Simulation summary

Crystal, Space group, Case, Theory, Remark, net spin moment [μ_B/atom], lab value
MnAs, Pnma, "(100) surface, 10.8 Å film", DFT-PBEsol, -, 1.21, -
orthorhombic Au2Pd2Pt3Ni, "Fmm2, #42", -, DFT-PBE, -, 0.20, -
CeSi, Pnma, "(010) surface, 3.8 Å film", DFT-PBEsol, -, 0.50, -
MnFe2Ni, Pmmm, "(110) surface, 4.1 Å film", DFT-PBE, -, 2.51, -
(11-20) rhombohedral NiPtFeMn surface, "R3m, #160", 6.7 Å thin film, DFT-PBEsol, not the ground state, 1.80, -
(1 1 1) L12 PtFe3 surface, -, 6.4 Å thin film, DFT-r2SCAN, -, 2.32, -
MgNiO2, R-3m, "(11-20) surface, 6.0 Å film", DFT-PBE, -, 0.47, -
VC, P-6m2, "(11-20) surface, 9.8 Å film", DFT-PBE, -, 0.05, -
HfTaZr2Fe8, P3m1, -, DFT-PBEsol, -, 0.85, -
(0 1 0) monoclinic CrMoW2N4 surface, "Cm, #8", 7.1 Å thin film, DFT-PBE, -, 0.13, -
CoCrS2Br2, Pmm2, "sheet, 1 layer", rev-vdW-DF2, -, 0.50, -
NiAs-type CrSb, "P63/mmc, #194", -, DFT-r2SCAN, -, 1.54, -
(1 1 0) monoclinic FeMnB8 surface, "P2/m, #10", 5.0 Å thin film, DFT-PBE, -, 0.06, -
(0 0 1) monoclinic CoRuSi2 surface, "P21, #4", 13.7 Å thin film, DFT-r2SCAN, -, 0.16, -
(1 0 0) tetragonal PdCoGe surface, "P4/nmm, #129", 5.4 Å thin film, optB88-vdW, -, 0.29, -
(1 0 1) L10 FeNi surface, "P4/mmm, #123", 12.3 Å thin film, DFT-PBEsol, -, 1.67, -
cubic Ni2ZnO4, "Fd-3m, #227", -, PBEsol+U, -, 0.29, -
CrOCl, Pmmn, "sheet, 3 layers", DFT-r2SCAN, -, 1.00, -
inverse Heusler Mn2CoSi, F-43m, -, DFT (LDA), doubtful, 0.75, -
VO2, -, "(100)-oriented film, thickness of about 9 Å, with substitution of the outermost O by Se", optB86b-vdW, -, 0.35, -
ReMoW2Se4S4, -, ultrathin sheet, DFT-r2SCAN, -, 0.08, -
(11-20) hexagonal CuCo surface, "P-6m2, #187", 8.6 Å thin film, DFT (LDA), -, 0.77, -
orthorhombic CoFe3, "Pmma, #51", -, DFT (LDA), -, 2.26, "Fe0.75Co0.25 (alloy, Im-3m): saturation moment per atom 2.45 μB (magnetization)"
(0001) rhombohedral Ni2O3 surface, "R-3c, #167", 6.6 Å thin film, DFT-r2SCAN, -, 0.40, -